Simulation summary

compound & symmetry & system & functional & remark & result & experimental value \\
\hline
B11 AgZr & P4/nmm & (1 1 0) face, 7.3-Å-thick slab & DFT (r2SCAN) & - & WF 4.1 eV & - \\
FeCrTe$_{2}$ & P$\bar{3}$m1 & - & RPBE & doubtful: it includes the strain energy of another functional's geometry & enthalpy of formation 0.1 eV/atom & - \\
wurtzite cadmium sulfide & P6$_{3}$mc & (11$\bar{2}$0) face, 10.3-Å-thick slab & DFT (LDA) & - & surface energy σ 0.5 J/m2 & - \\
Sn$_{2}$Mg$_{4}$SiGeN$_{8}$ & P1 & - & DFT-PBEsol & - & ε(0) 10 & - \\
SnGeSb$_{2}$ & I$\bar{4}$2d & (1 1 0) face, 5.7-Å-thick slab & DFT-PBEsol & - & mean nearest-neighbor separation 2.731 angstrom; z$_{max}$ − z$_{min}$ of the slab's atomic positions 3.726 angstrom; shortest interatomic distance 2.691 angstrom & - \\
α-quartz SiO2 & P3221 & (10-10) surface, 11.4 Å film & DFT-PBEsol & - & electron affinity (EA) 4.8 eV & SiO2 (amorphous): electron affinity 0.9 eV (300 K, approximate) \\
lithium iron arsenide & P4/nmm & (1 0 0) face, 3.8-Å-thick slab & DFT-PBE & - & mean nearest-neighbor separation 2.428 angstrom; z$_{max}$ − z$_{min}$ of the slab's atomic positions 2.209 angstrom; shortest interatomic distance 2.356 angstrom & - \\
WMo$_{2}$GeSi$_{5}$ & Cm & - & LDA (VWN) & doubtful: it includes the strain energy of another functional's geometry & energy relative to the composition-weighted average of W$_{3}$GeSi$_{5}$ and Mo$_{3}$GeSi$_{5}$ in their Cm forms -3.739 meV per atom & - \\
Sn$_{2}$Ge$_{3}$Si$_{3}$ & Cm & Ga dopant on a Sn site (next to 2 Ge and 2 Si), dopant: Ga, 25% & DFT-PBEsol & - & theoretical energy separation between the highest filled and lowest empty states 0.000 eV & - \\
Pb$_{5}$Se$_{3}$Te$_{2}$ & C2/m & (1 0 0) face, 6.4-Å-thick slab & DFT-PBEsol & - & theoretical energy band gap 0.8 eV & - \\
lautite (CuAsS) & Pnma & (0 1 0) face, 5.7-Å-thick slab & DFT-PBE & - & surface energy σ 0.4 J/m2 & - \\
tetragonal hafnium oxide & - & Si dopant on a Hf site, substitution level 1/8 & DFT-PBEsol & - & cell parameter a 3.551 angstrom; c 5.021 angstrom; average bond length at the dopant site (8 nearest neighbors) 2.143 angstrom; volumetric strain based on volume per atom -2.176 % & - \\
orthorhombic molybdenum digermanide & - & - & DFT-PBEsol & - & cell parameter a 6.323 angstrom; lattice parameter b 3.435 angstrom; c 8.550 angstrom; D$_{calc}$ 8.630 g/cc; mean nearest-neighbor separation 2.577 angstrom; shortest interatomic distance 2.533 angstrom & a = 6.343, b = 3.451, c = 8.582 Å (diffraction, on the paper's own axes); MoGe2 (β, MoSi2 type, I4/mmm): density 8.91 g/cm³ (calculated from X-ray cell) \\
rutile GeO2 & P42/mnm & F substituting for O, under -1.6% of biaxial strain in the (001) plane, 25% F & DFT-PBEsol & - & cell parameter a 4.359 angstrom; c 3.223 angstrom; average bond length at the dopant site (3 nearest neighbors) 2.060 angstrom; volumetric strain based on volume per atom 10.54 % & - \\
CoSBr & - & sheet & DFT-PBE & - & cell parameter a 3.402 angstrom; lattice parameter b 4.417 angstrom; mean nearest-neighbor separation 2.293 angstrom; thickness between the outermost atoms 5.431 angstrom; mean separation ⟨d⟩ between cobalt and its 6 closest neighbors 2.308 angstrom & - \\
HfSi & P63/mmc & (10-10) surface, 9.6 Å film & MACE-MPA-0 (machine-learned potential) & - & surface energy σ 1.4 J/m2 & - \\
AuCrS2 & R-3m, no. 166 & neutral H interstitial defect (H_i), 32-atom cell, μi = μi(pure element) & DFT-PBEsol & - & formation enthalpy 0.4 eV & - \\
molybdenum diboride & P6$_{3}$/mmc & neutral vacancy on the B sublattice (site 2 of 3), supercell of 48 atoms & DFT-PBEsol & - & density of electronic states g(E) within roughly 0.4 eV on either side of the Fermi level 0.294 states/eV per atom & - \\
LiInO & P4/mmm & (1 1 0) face, 8.6-Å-thick slab & DFT-PBEsol & - & WF 4.0 eV & - \\
zinc silicon nitride & R3m & (11$\bar{2}$0) face, 4.6-Å-thick slab & PW91 & - & ionisation energy 5.4 eV & - \\
MoWN$_{2}$ & Pmc2$_{1}$ & - & DFT-PBE & doubtful: it includes the strain energy of another functional's geometry & enthalpy of formation -0.3 eV/atom & - \\
PdNiSi & P31m & - & optB88-vdW & - & density of electronic states g(E) within roughly 0.4 eV on either side of the Fermi level 0.235 states/eV per atom & - \\
PbGeO4 & Pmn21 & - & PW91 & doubtful: the gap is so narrow that the bands may be inverted & CBM effective mass 0.39 m_e & - \\
rock salt scandium nitride & - & (0 0 1) face, 4.5-Å-thick slab & PET-OMat-S (machine-learned potential) & - & surface energy σ 1.1 J/m2 & - \\